rhombohedral As₃Ga₇N₂P₂ (space group R3m, No. 160), (0001) biaxial strain, ε = +0.75% by DFT-HSE06 → energy relative to the unstrained cell 1.282 meV/atom, mean in-plane stress, positive in tension 1.389 GPa
Si6MoWCo4 (space group I4/mmm) by PET-OMat-S (machine-learned potential) → volume 12.0 Å³/atom
V2TiSiC4 (space group P3m1), +1.5% uniaxial strain along [0001] by MACE-MPA-0 (machine-learned potential) → volume 11.8 Å³/atom
cubic CdLaLiSc (space group F4̄3m, No. 216) by DFT-HSE06 → density of states within about 0.2 eV of the Fermi level 0.973 states/eV per atom, mean Fermi velocity 3.097 10⁵ m/s, shear modulus (Hill average) 20.86 GPa, Young's modulus (Hill average) 54.17 GPa, elastic constant C11 62.07 GPa, elastic constant C12 36.14 GPa
tetragonal MoNi₂Zn (space group P4/mmm, No. 123) by vdW-DF-cx → energy of formation -0.19 eV/atom
rhombohedral Ag₃AuTe₂ (space group R32, No. 155) by DFT-r2SCAN (remark: without LO-TO splitting) → top optical phonon 196 cm-1
hexagonal AgF₂Na (space group P6₃/mmc, No. 194) by PET-MAD-S 1.6 (machine-learned potential) → bulk modulus 59 GPa
rhombohedral Al₃GeSr₂ (space group R3̄m, No. 166) by HSE12s → computed band gap 0.00 eV
hexagonal Al₂CaPt₃ (space group P6/mmm, No. 191) by optB86b-vdW (remark: doubtful) → density of states within about 0.4 eV of the Fermi level 0.268 states/eV per atom
orthorhombic CdPd₆V₃Zn₂ (space group Cmmm, No. 65) by DFT-r2SCAN → energy of formation -0.33 eV/atom
rhombohedral Cd₂CsMg₂P₃ (space group R3̄m, No. 166) by MACE-MPA-0 (machine-learned potential) → bulk modulus 37 GPa
rhombohedral CuO₆ScSi₂ (space group R32, No. 155) by DFT-r2SCAN → mean electron mass 0.89 m_e
monoclinic C₅Ta₆ (space group C2/m, No. 12), (001) biaxial strain, ε = +1% by SevenNet-l3i5 (machine-learned potential) → volume 12.3 Å³/atom
cubic AsCs₂F₆Rb (space group Fm3̄m, No. 225) by PET-MAD-S 1.6 (machine-learned potential) → volume 20.9 Å³/atom
rhombohedral CdSSeZn (space group R3m, No. 160), keeping the HgZnSSe lattice by MN15-L → computed band gap 1.80 eV; vs observed: Cd0.5Zn0.5S0.5Se0.5 (wurtzite, P63mc): band gap 2.43 eV (film, 300 K, optical transmission)
Cs2HgIBr3 (space group Immm) by DFT-r2SCAN → volume 43.3 Å³/atom
monoclinic silicon(IV) oxide (space group P2₁/c, No. 14), (001) biaxial strain, ε = -2.4% by optPBE-vdW → computed band gap 5.65 eV; vs observed: unstrained SiO2 (quartz, P3121): band gap 9.0 eV (approximate)
defect chalcopyrite HgAl2Se4 (space group I-4) by DFT-PBEsol → elastic constant C44 29.63 GPa, highest zone-centre vibration of the computed cell 372.4 cm⁻¹, Poisson's ratio (Hill average) 0.267, longitudinal speed of sound in a polycrystal 3.451 km/s, transverse speed of sound in a polycrystal 1.946 km/s, elastic Debye temperature 219.4 K
tetragonal Co₂GaHf (space group P4/mmm, No. 123) by PBEsol+DMFT → largest lasting moment of a d shell in the paramagnet 0.181 μB, largest instantaneous moment of a d shell 1.421 μB, mass enhancement of the quasiparticles 1.312
rock-salt strontium monoxide (space group Fm3̄m, No. 225) by DFT-PBEsol → volume 16.8 Å³/atom; vs observed: volume 17.01 Å³/atom (diffraction)
tetragonal Au₂Pt₃Rh₃Zn₄ (space group I4/mmm, No. 139) by DFT-PBEsol → density of states within about 0.4 eV of the Fermi level 0.719 states/eV per atom, shear modulus (Hill average) 58.25 GPa, Young's modulus (Hill average) 159.8 GPa, highest zone-centre vibration of the computed cell 245.9 cm⁻¹, energy of mixing from Pt3AuZn2 and Rh3AuZn2 in the P4/mmm structure -10.96 meV/atom, Poisson's ratio (Hill average) 0.372
hexagonal GeNiTi (space group P6̄m2, No. 187), keeping the TiIrGe lattice by DFT-r2SCAN (remark: doubtful) → net moment 0.03 μB/atom
orthorhombic SSe₂Y₂ (space group Immm, No. 71), keeping the Sc₂SSe₂ lattice by DFT-r2SCAN → mean distance to the nearest neighbour 2.664 Å, mean distance from the Y site to its 6 nearest neighbours 2.707 Å
orthorhombic BaCu₄P₂ (space group Cmmm, No. 65) by DFT-PBEsol → bulk modulus 80 GPa
monoclinic ordered Sb₂Se₀.₅Te₂.₅ (space group C2/m, No. 12) by DFT-PBEsol → volume 31.7 Å³/atom
orthorhombic AlB₂InSb₄ (space group Pmm2, No. 25) by DFT-r2SCAN → density of states within about 0.4 eV of the Fermi level 0.072 states/eV per atom, highest zone-centre vibration of the computed cell 510.1 cm⁻¹
MgLuCu2 (space group Fm-3m) by DFT-HSE06 → bulk modulus 71 GPa
Ta4NbW5 (space group P4/mmm) by DFT-HSE06 → computed band gap 0.00 eV
cubic Ag₂HfMg (space group Fm3̄m, No. 225) by SCAN+rVV10 → volume 17.9 Å³/atom
tetragonal BaMn₂OSb₂ (space group P4/mmm, No. 123) by AM05+U+SOC → density of states within about 0.4 eV of the Fermi level 0.473 states/eV per atom, largest spin moment on one atom 4.033 μB, largest orbital moment on one atom, in size 0.008 μB
cubic CdCl₆Cs₂Sr (space group Fm3̄m, No. 225) by DFT-HSE06 → computed band gap 5.56 eV
CsCl-type CaPd (space group Pm-3m) by DFT-r2SCAN (remark: doubtful) → mean Fermi velocity 5.100 10⁵ m/s